First-principles data

| compound | symmetry | case | observed | method | remark | result |
|---|---|---|---|---|---|---|
| Al<sub>3</sub>SbAs<sub>2</sub> | P3m1, #156 | [11-20], [1-100] shear strain component = +6.75% | - | PBE | - | mean nearest-neighbor separation 2.507 angstrom; shortest Al–neighbor distance in the first coordination shell 2.483 angstrom; distance from Al to its farthest first-shell neighbor 2.684 angstrom |
| TiSnS<sub>3</sub>Se | P3m1, #156 | - | - | PW91 | - | DOS within ~0.2 eV of E<sub>F</sub> 0.348 states/eV per atom |
| Li4SrSe2I2 | P4/mmm | - | - | PBE+D3 | - | conduction-band effective mass 0.47 mₑ |
| wurtzite CdSe | P6<sub>3</sub>mc, #186 | - | volume 28.05 Å³/atom (diffraction) | MACE-MPA-0 (machine-learned potential) | - | mean atomic volume 30 Å3/atom |
| Ga<sub>3</sub>Al | I4/mmm, #139 | at 16 gigapascals | - | LDA | - | mean atomic volume 14 Å3/atom |
| WS<sub>2</sub> | - | 2D slab | - | HSE06@PBE | - | electron affinity χ 3.4 eV |
| Mg5ZnP2BiAs | Amm2 | - | - | PBEsol | - | formation energy -0.3 eV per atom |
| Ge2Ga2Te5 | P-3m1 | +1.6% biaxial strain in the (0001) plane, other dimensions held | - | rev-vdW-DF2 | doubtful | DOS within ~0.2 eV of E<sub>F</sub> 0.383 states/eV per atom; strain-induced change in total energy 4.210 meV/atom |
| TaWTe4 | - | sheet, -1.5% biaxial strain in its plane | - | r²SCAN | - | DOS within ~0.2 eV of E<sub>F</sub> 0.571 states/eV per atom |
| Fe<sub>2</sub>CoCu | P2/m, #10 | at the lattice parameters of Fe<sub>2</sub>CoPd | - | PBE | - | mean nearest-neighbor separation 2.612 angstrom; Cu-site bond length averaged over the 12 nearest neighbours 2.618 angstrom |
| Ga<sub>2</sub>AlInO<sub>6</sub> | R3, #146 | at 6 gigapascals | - | PBEsol | - | mean atomic volume 10 Å3/atom |
| Ba3TiCr2O9 | P63/mmc | - | - | PBE+U | - | lattice parameter a 5.704 angstrom; lattice parameter c 13.98 angstrom |
| Zr<sub>2</sub>Si<sub>2</sub>SO<sub>7</sub> | Cm, #8 | - | - | r²SCAN | doubtful | b lattice parameter 6.609 angstrom |
| BaPbZr<sub>2</sub>O<sub>6</sub> | Amm2, #38 | - | - | PBE | - | conduction-band effective mass 0.66 mₑ |
| Fe<sub>2</sub>AsCl | - | 2D slab, uniaxial strain of -0.8% parallel to the shortest primitive vector | - | PBE | - | magnetization M 1.2 Bohr magnetons per atom |
| CdHgSe<sub>2</sub> | P-4m2, #115 | (001) in-plane biaxial strain of +0.5% | - | PET-OMAD-S (machine-learned potential) | - | strain-induced change in total energy 0.172 meV/atom; average in-plane stress (tensile positive) 0.193 GPa |
| RuAg | Cmmm, #65 | at 3 gigapascals | - | PBEsol | doubtful | magnetization M 0.2 Bohr magnetons per atom |
| Ga<sub>2</sub>AlP<sub>3</sub> | I-4m2, #119 | (001) in-plane biaxial strain of -2.4% | - | PET-MAD-S 1.6 (machine-learned potential) | - | wavenumber of the lowest-lying optical phonon at the Brillouin zone centre (negative if imaginary) 97.85 1/cm |
| AgZr<sub>2</sub> | I4/mmm, #139 | - | - | PBEsol | - | DOS within ~0.2 eV of E<sub>F</sub> 0.655 states/eV per atom; Fermi velocity averaged over the Fermi surface 4.100 10⁵ m/s |
| chromite (FeCr<sub>2</sub>O<sub>4</sub>) | - | - | - | PBE | - | maximum atom-resolved spin moment 3.329 μ_B |
| zinc-blende BeS | F-43m | -1.5% uniaxial strain along [001] | - | GW (G0W0 from PBE) | - | computed direct gap E<sub>g</sub>,dir 7.272 eV |
| ZrO2 | P42/nmc | - | - | r²SCAN | doubtful: it includes the strain energy of another functional's geometry | energy difference ΔE with respect to the fluorite structure -27.70 meV/atom |
| Li<sub>4</sub>PbSe<sub>2</sub>I<sub>2</sub> | P4/mmm, #123 | - | - | PET-MAD-S 1.6 (machine-learned potential) | - | formation energy -1.2 eV per atom |
| GaAl2B3N6 | Cm | +3% uniaxial strain along [100], other dimensions held | - | PBEsol | - | computed electronic band gap 3.8 eV |
| B3 ZnO | - | +1.5% [111] uniaxial strain | unstrained ZnO (zinc blende, F-43m): band gap 3.27 eV | PBEsol | - | computed electronic band gap 0.6 eV |
| TaMo<sub>2</sub>N<sub>3</sub> | P-3m1, #164 | (10-10) in-plane biaxial strain of +1.5% | - | PBEsol | - | mean atomic volume 10 Å3/atom |
| Fe<sub>2</sub>S<sub>3</sub> | R-3c, #167 | +1.5% [0001] uniaxial strain | - | PBEsol | doubtful | DOS within ~0.2 eV of E<sub>F</sub> 0.427 states/eV per atom |
| MoPt<sub>2</sub>Si<sub>3</sub> | Pmc2<sub>1</sub>, #26 | -1.5% [001] uniaxial strain | unstrained MoPt2Si3 (Pmc21): volume 14.57 Å³/atom (293 K, diffraction) | PET-OMat-S (machine-learned potential) | - | mean atomic volume 15 Å3/atom |
| VTi3Si4 | Pmmm | -0.5% biaxial strain in the (001) plane | - | r²SCAN | - | DOS within ~0.2 eV of E<sub>F</sub> 0.577 states/eV per atom; strain-induced change in total energy 0.418 meV/atom; average in-plane stress (tensile positive) -1.044 GPa |
| TiTa<sub>3</sub>NbC<sub>5</sub> | R3m, #160 | - | - | SevenNet-l3i5 (machine-learned potential) | - | mean atomic volume 11 Å3/atom |
| Sr<sub>2</sub>HfTiO<sub>6</sub> | P4/mmm, #123 | -0.5% [100] uniaxial strain | - | PBEsol | - | strain-induced change in total energy 0.288 meV/atom; uniaxial tensile stress (negative in compression) -1.309 GPa |
| LiMnAsO<sub>4</sub> | I-4, #82 | -0.8% [001] uniaxial strain | - | PBE | - | conduction-band effective mass 0.46 mₑ |